Calculated properties

211 MAX phase vanadium aluminum carbide was studied in DFT-r2SCAN, where its resistivity ρ at 300 K equals 18.5 μΩ·cm. Experimentally, it has a resistivity of 25 μΩ cm (211 MAX phase, 300 K). Within Boltzmann equation in PET-MAD, on a structure that the potential relaxed and DFT didn't, rhombohedral Sr4Cd3Se7 in R3, No. 146 (temperature: 300) is found to have an off-diagonal share of the lattice thermal conductivity at room temperature in an MLIP-based BTE calculation of 52 %, a proportion of heat-carrying phonon scattering due to 4-phonon interactions at room temperature (Peierls-Boltzmann equation, machine-learning force field) of 10 % and a phonon mean-free-path at a normalised accumulated thermal conductivity of 0.5 at room temperature (Peierls–Boltzmann equation, ML interatomic potential) of 8.0 nm. cubic Cs2LiAlCl6 in Fm-3m, No. 225 was studied in r²SCAN+rVV10, where its frequency of the lowest Γ-point optical mode equals 65 1/cm, its max. Gamma-point phonon frequency (incl. LO/TO splitting) equals 371 1/cm and its average frequency ω_avg of the polar lattice vibrations equals 114 1/cm. Within DFT-HSE06, rhombohedral calcium uranate (CaUO4) in R-3m, No. 166 is found to have a calculated minimum direct band gap of 4.16 eV. Within DFT-r2SCAN, PaSbO4 in I41/amd is found to have a high-frequency dielectric constant ε∞ of 7.30, a frequency of the lowest Γ-point optical mode of -86 1/cm and a max. Gamma-point phonon frequency (incl. LO/TO splitting) of 642 1/cm. LiS4Cl in C2 was studied in r²SCAN+rVV10, where its density equals 1.78 g/cm3, its E_compound − E_competing phases equals 85 meV atom⁻¹ and its E_coh equals 3.16 eV per atom. rhombohedral BaMo2As2 in R-3, No. 148 was studied in r²SCAN+rVV10, where its atomic volume equals 26.4 Å³/atom. Al3PS3 in Pmm2 was studied in optB86b-vdW, where its density equals 2.31 g/cm3 and its E_compound − E_competing phases equals 38 meV atom⁻¹. FrHg2 in Imma was studied in DFT-r2SCAN, where its density equals 8.56 g/cm3, its E_compound − E_competing phases equals -25 meV atom⁻¹ and its density of states at the Fermi energy equals 0.59 per eV per atom. tetragonal PtTeI in P42/mmc, No. 131 was studied in r²SCAN+rVV10, where its plasmonic figure of merit −ε′/ε″ at 633 nm equals 0.00. Within PBEsol, at 300 K with vibrations, tetragonal Cu6P2Se in I4/mmm, No. 139 is found to have a PBEsol volume at room temperature including vibrational effects of 14.28 Å³/atom. Within DFT-r2SCAN, cubic Ti6RuRh in Pm-3, No. 200 is found to have an atomic volume of 15.7 Å³/atom. Within r²SCAN+rVV10, rhombohedral K3AgSe2 in R-3c, No. 167 is found to have a frequency of the lowest Γ-point optical mode of 50 1/cm and a max. Gamma-point phonon frequency (incl. LO/TO splitting) of 266 1/cm. monoclinic K4Ti3S14 in C2/c, No. 15 was studied in r²SCAN+rVV10, where its net magnetic moment μ equals 0.00 Bohr magnetons per atom. Within DFT-r2SCAN, rhombohedral K2Ce(BO3)2 in R-3m, No. 166 is found to have a density of 3.60 g/cm3, an E_compound − E_competing phases of 26 meV atom⁻¹ and an E_coh of 5.97 eV per atom. Within r²SCAN+rVV10, NaPb2Br5 in I4/mcm is found to have a calculated minimum direct band gap of 3.27 eV. Within DFT-r2SCAN, orthorhombic LiPt2Cu in Pmm2, No. 25 is found to have a smallest principal value of the phonon-limited resistivity tensor at room temperature of 3.96 μΩ·cm, a resistivity anisotropy ρ_max/ρ_min of 3.18, a ρph(77 K) from Ziman's formula with r2SCAN of 0.94 μΩ·cm, a phonon-limited (1/ρ)(dρ/dT) at room temperature from r2SCAN of 0.36 % per K, a Drude momentum relaxation time at room temperature calculated with r²SCAN of 20.6 fs and a Drude plasma frequency calculated with r2SCAN of 6.56 eV. orthorhombic PbPtO2 in Imma, No. 74 was studied in DFT-r2SCAN, where its net magnetic moment μ equals 0.00 Bohr magnetons per atom. rhombohedral antimony selenide was studied in optB86b-vdW, where its heat of formation equals -0.26 eV per atom. Measurements on Sb2Se3 (Pnma) find a formation enthalpy of -127.9 kJ/mol (powder, 298.15 K, direct-synthesis block calorimetry). Hf2TiSb in Cmcm was studied in DFT-r2SCAN, where its root mean square Fermi velocity equals 3.23 10⁵ m/s. Within DFT-r2SCAN, CaBiI in P4/nmm is found to have a minimum plasma frequency over polarization directions of 0.44 eV, a flat-surface solar absorptance of 42 %, a plasmonic figure of merit −ε′/ε″ at 633 nm of 0.23, a reflectance (633 nm) of 65 % and a light transmittance τv of a layer of thickness 10 nm under daylight illumination of 80 %. tetragonal magnesium indium selenide (MgIn2Se4) in I-4, No. 82 was studied in r²SCAN+rVV10, where its heat of formation equals -0.91 eV per atom. Within r²SCAN+rVV10, trigonal Mg5Zn3Ta4O18 in P3, No. 143 (spin-unpolarized) is found to have a heat of formation of -2.84 eV per atom. Within DFT-PBEsol, CaHo3Ni4B16 in I-4m2 is found to have a density of 6.66 g/cm3 and a density of states at the Fermi energy of 0.18 per eV per atom.